Computed values

CuHfSc4 in P4/mmm, #123 (at the lattice parameters of Sc4HfAg) was studied in DFT (PBEsol), where its ρλ along the c-axis equals 19.68 10⁻¹⁶ Ω m². Within DFT (r2SCAN), Ta4WMoCu2 in Amm2 is found to have a volume of 15.9 Å³/atom. TaAgCo2 in P4/mmm was studied in WC (remark: doubtful: the average over energy may be far from the value at the Fermi level itself, and can even change the other way), where its D(E) averaged from about 0.2 eV below to about 0.2 eV above EF equals 0.433 states/eV per atom. Within optB88-vdW, Ga2CdHf in P4/mmm, #123 is found to have a formation energy per atom of -0.23 eV atom⁻¹. Within LAK, In2SeBr4 in I4/mmm is found to have an effective mass of electrons of 0.61 m0. Cu7Te in Fm-3m, #225 was studied in WC, where its D(E) averaged from about 0.2 eV below to about 0.2 eV above EF equals 0.394 states/eV per atom. Hg4Cd2STe5 in P3m1, #156 (uniaxial strain ∥ [1-100]: +0.5%) was studied in DFT (PBEsol) (remark: without LO-TO splitting), where its maximum zone-center phonon frequency (no LO-TO splitting) equals 260 cm⁻¹. SrAsH in P2_1/m, #11 (+1.6% (010) biaxial strain) was studied in rVV10+SOC, where its volume equals 23.0 Å³/atom. GaInCu2Se4 in I-4, #82 was studied in DFT (PBEsol), where its formation energy per atom equals -0.43 eV atom⁻¹. OsCs2O2F4 in C2/m, #12 was studied in SevenNet-l3i5 (machine-learned potential), where its volume equals 20.1 Å³/atom. Li4CuNBrCl in Imm2 was studied in r2SCAN+D4, where its average ε∞ equals 4.069 and its n∞ (orientational average) equals 2.017. Within DFT (r2SCAN), Zn2TaSb in I-4m2, #119 is found to have a basal-plane ρλ of 40.26 10⁻¹⁶ Ω m² and a ρλ along the c-axis of 43.02 10⁻¹⁶ Ω m². Within DFT (PBEsol), V3SnO8 in Immm is found to have a D(E) averaged from about 0.4 eV below to about 0.4 eV above EF of 0.447 states/eV per atom, a spin polarisation near the Fermi level of 89.71 %, a Hill-averaged shear modulus GH of 102.4 GPa, a VRH Young's modulus of 267.7 GPa, a highest Γ-point phonon frequency of the simulation cell of 713.3 cm⁻¹ and a maximum local spin moment of 0.980 μ_B. In3AlNP3 in Cm, #8 was studied in PET-MAD-S 1.6 (machine-learned potential), where its volume equals 21.3 Å³/atom. In in I4/mmm (+0.8% uniaxial strain along [110]) was studied in DFT (PBEsol), where its volume equals 25.6 Å³/atom. In experiments on unstrained In (I4/mmm), the volume is 26.14 Å³/atom (diffraction). PtPdMg2H8 in C2/m, #12 was studied in hybrid DFT (HSE06), where its calculated energy band gap equals 0.00 eV. Sn2Ag3Au3 in P-6m2, #187 (at the lattice parameters of Ni3Ag3Sn2) was studied in DFT (r2SCAN), where its ρ(300 K) equals 6.4 μΩ cm. Within DFT (PBEsol), Mg2HgZn3Te6 in P3m1 (remark: doubtful) is found to have an average ε∞ of 8.667 and a n∞ (orientational average) of 2.944. Si-III (+1.8% [001]/[110] shear strain) was studied in LAK, where its E(ε) − E(0) equals 1.423 meV/atom and its shear stress σs equals 1.390 GPa. Within hybrid DFT (HSE06), V2MoCu in Fm-3m is found to have a calculated energy band gap of 0.00 eV. LaGeAl in P-6m2, #187 was studied in DFT (r2SCAN) (remark: doubtful), where its direction-averaged Drude plasma frequency equals 2.335 eV, its in-plane Drude plasma frequency equals 2.422 eV and its Drude ħω_p (c-axis component) equals 2.149 eV. ZnAuY2 in P4/mmm, #123 was studied in MACE-MPA-0 (machine-learned potential), where its stiffness matrix element C44 equals 36.78 GPa, its isotropic Poisson ratio (VRH) equals 0.294, its polycrystalline P-wave velocity equals 3.794 km/s, its speed of sound (shear waves, polycrystal) equals 2.050 km/s and its Debye temperature ΘD from the average sound velocity equals 238.6 K. Al3GaYN5 in Imm2, #44 (+0.5% (100) biaxial strain) was studied in DFT (r2SCAN), where its largest Y–ligand distance in the first coordination shell equals 2.210 Å and its strain perpendicular to the (100) plane equals -0.274 %. Within DFT (r2SCAN), inverse Heusler CoFe2Si (-0.75% (001) biaxial strain) (remark: without LO-TO splitting) is found to have a maximum zone-center phonon frequency (no LO-TO splitting) of 347 cm⁻¹.